Nb$_{2}$Ti$_{2}$C$_{3}$ [C2/m] (same cell size and shape as W$_{2}$Nb$_{2}$C$_{3}$) was studied in DFT (r2SCAN), where its DOS within ~0.2 eV of E$_{F}$ equals 0.369 states/eV per atom. GaPtSc$_{2}$ [P4/mmm] (same cell size and shape as Sc$_{2}$CoGa) was studied in MACE-MPA-0 (machine-learned potential), where its elastic stiffness coefficient c$_{44}$ equals 76.92 GPa, its Poisson's ratio ν$_{H}$ in the Hill approximation equals 0.370, its aggregate compressional wave velocity V$_{P}$ equals 4.860 km/s, its transverse acoustic velocity v$_{T}$ in polycrystalline form equals 2.205 km/s and its Debye temperature from elastic constants equals 287.8 K. Within r2SCAN+rVV10, β-TaNO [P2$_{1}$/c] is found to have a calculated minimum direct band gap of 2.549 eV. In experiments on it, the smallest direct gap is 2.67 eV (powder, optical). Al$_{2}$FeV$_{4}$O [P-3m1] was studied in GAM, where its formation enthalpy equals -0.4 eV atom⁻¹. Within WC, HfPt$_{6}$Ge$_{4}$ [P-6m2] is found to have a volume of 16 A^3/atom. Within DFT (r2SCAN), Nb$_{4}$SiC$_{3}$ MAX phase is found to have a formation enthalpy of -0.7 eV atom⁻¹. Within DFT-PBEsol, B2 CoFe is found to have a DOS within ~0.4 eV of E$_{F}$ of 0.896 states/eV per atom, a degree of spin polarisation around E$_{F}$ of -66.31 % and a highest spin magnetic moment among all atomic sites of 2.688 Bohr magnetons. In experiments on it, the ordered moment is 2.9 μB (for Fe, ordered alloy, neutron diffraction and magnetometer). CoPt$_{2}$W [Cmcm] (under an applied pressure of 4 GPa) was studied in r2SCAN+rVV10, where its magnetization M equals 0.5 μB per atom. Ti$_{3}$ZrO$_{8}$ [Pm] (-1.2% [010] uniaxial strain) was studied in DFT-PBEsol, where its hole conductivity effective mass (directional harmonic mean) equals 1.541 m_e, its strain energy equals 1.713 meV/atom and its uniaxial tensile stress (negative in compression) equals -3.635 GPa. Within rSCAN, BaCaAg2As2 [P-3m1] (+1.5% uniaxial strain along [11-20]) (remark: doubtful: the gap is so narrow that the bands may be crossed or inverted) is found to have a calculated minimum direct band gap of 0.109 eV. Within DFT-PBEsol, Hf2PdAs4 [P-4m2] (+2.25% shear strain between [110] and [001]) is found to have a DOS within ~0.2 eV of E$_{F}$ of 0.333 states/eV per atom, a strain energy of 1.859 meV/atom and a shear component of the stress tensor of 1.461 GPa. Ni$_{7}$PdGe$_{4}$ [P-3m1] was studied in optB88-vdW, where its calculated electronic band gap equals 0.0 eV. Hf$_{4}$Se$_{5}$S$_{3}$ [Pm] (Pm chemical order, 33% hetero-pairs) was studied in PET-OMAD-S+D3(BJ) (machine-learned potential), where its volume equals 22 A^3/atom. PbSnO3 [Fd-3m] (at 6 GPa) was studied in DFT (r2SCAN), where its volume equals 14 A^3/atom. In experiments on PbSnO3 (Fd-3m) at ambient pressure, the volume is 15.39 Å³/atom (diffraction). In2AlPAs2 [Pm] was studied in DFT-PBEsol, where its hole conductivity effective mass (directional harmonic mean) equals 0.092 m_e. TiAl2Pt [P4/mmm] was studied in PET-OMat-S (machine-learned potential), where its volume equals 15 A^3/atom.